Experimentally, LuKS2 (R-3m) has a volume of 24.61 Å³/atom (301 K, diffraction). Calculations on LuKS2 [R-3m, rhombohedral] with MACE-MPA-0 (machine-learned potential) yield a V/N of 25.1 Å3/atom.
Calculations on BN [P-6m2, hexagonal] (+4.5% biaxial (0001) strain at constant perpendicular cell length) with LDA (remark: doubtful) yield an effective mass of electrons of 0.97 m_e.
Calculations on Co3Ag3Sn2 [R3m] with MACE-MPA-0 (machine-learned potential) yield an elastic stiffness c11 of 129.5 GPa, an elastic stiffness c12 of 113.2 GPa, an elastic stiffness c13 of 65.99 GPa, an elastic stiffness c33 of 69.51 GPa and an elastic stiffness c44 of 0.59 GPa.
Calculations on TlNi2Sb [Cmc21, orthorhombic] with GGA-PBE yield an E_f of 0.07 eV/atom.
Calculations on PtZrSe4 [P2/m, monoclinic] with optB88-vdW yield an E_f of -0.82 eV/atom.
With r²SCAN, we obtain for Ga5In2As7 [P1, triclinic] (+1.2% (100) biaxial strain) a strain energy per atom of 2.912 meV atom⁻¹ and an average in-plane stress (tensile positive) of 1.622 GPa.
Calculations on cubic ZrCaO3 [Pm-3m, cubic] with r²SCAN (remark: without LO-TO splitting) yield an ω_max(Γ) of 609 1/cm.
Calculations on a free-standing 2D crystal of GaS (uniaxial ΔL/L0 = +3% along the in-plane direction orthogonal to a shortest lattice vector) with GGA-PBE yield a strain energy per atom of 5.625 meV atom⁻¹ and a uniaxial stress (tension positive) of 2.189 N/m.
Experiment gives unstrained Co5Y (P6/mmm) a volume of 13.88 Å³/atom (diffraction). With r²SCAN, we obtain for CaCu5-type Co5Y (-1.5% (0001) biaxial strain) a V/N of 13.5 Å3/atom.
With AM05, we obtain for SnHf2SiO8 [I-4m2, tetragonal] an effective mass of electrons of 0.55 m_e.
Calculations on Li2ClI [Amm2] with rev-vdW-DF2 yield a ρ_calc of 3.044 g/cm3, an avg. NN distance rNN of 2.555 angstrom, a cell parameter a of 3.878 angstrom, a cell length b of 3.831 angstrom, a lattice parameter c of 12.94 angstrom and an average distance from the Li site to its first coordination shell of 3.038 angstrom.
Measurements on InS (Pnnm) find a volume of 23.29 Å³/atom (diffraction). With PBE+D3(BJ), we obtain for InS [P63/mmc] a V/N of 26.4 Å3/atom.
With PBE+D3(BJ), we obtain for ReMo2TaS8 [Pmm2, orthorhombic] an E_f of -1.01 eV/atom.
Calculations on ZnCd2MgS4 [Pm, monoclinic] (+2.4% biaxial (001) strain at constant perpendicular cell length) with GGA-PBEsol yield a hole eff. mass (directional harmonic avg.) of 0.445 m_e, a strain energy per atom of 11.05 meV atom⁻¹ and an average in-plane stress (tensile positive) of 3.092 GPa.
With GGA-PBEsol, we obtain for Zn2Bi [I41/amd] a lowest ω_opt(Γ) (< 0 if imaginary) of 38.76 1/cm.
With WC, we obtain for NiPt3Si4 [Pm, monoclinic] (remark: doubtful: it includes the strain energy of another functional's geometry) an E_f of -0.68 eV/atom.
With GGA-PBEsol, we obtain for TaYO4 [P21, monoclinic] (-1% (001) biaxial strain) a largest Ta–ligand distance in the first coordination shell of 2.126 angstrom and a lattice strain Δd/d0 of the (001) planes of 0.965 %.
With GGA-PBEsol, we obtain for Fe7CuC2 [P4/mmm, tetragonal] (-1.5% (001) biaxial strain) a DOS at EF of 0.552 states/eV per atom, a near-EF spin polarization of -28.04 % and a maximum site-projected spin moment of 2.965 μB.
With GGA-PBE, we obtain for SrN2 [I4/mmm, tetragonal] (same cell size and shape as CaN2) a N(E) within ~0.2 eV of EF of 0.438 states/eV per atom and an average Fermi velocity of 5.909 10⁵ m/s.
Calculations on PdPtK4 [R-3m, rhombohedral] with PET-OMat-S (machine-learned potential) yield a compression modulus of 13 GPa.
Calculations on TaTiO4 [I-4m2, tetragonal] with GGA-PBEsol yield a N(E) within ~0.2 eV of EF of 0.687 states/eV per atom, a near-EF spin polarization of 88.14 % and a maximum site-projected spin moment of 0.639 μB.
Experiment gives ReCrSr2O6 (Fm-3m) a saturation moment per atom of 0.129 μB (film, magnetometry). With r²SCAN, we obtain for ReCrSr2O6 [Fm-3m, cubic] (remark: doubtful) a net spin moment of 0.10 μB per atom.
Calculations on ScSbSe2Te [R3m, rhombohedral] with LDA yield an E_f of -0.86 eV/atom.
Calculations on Sn3ScN4 [Pm-3m, cubic] with MACE-MPA-0 (machine-learned potential) (remark: without LO-TO splitting) yield an ω_max(Γ) of 220 1/cm.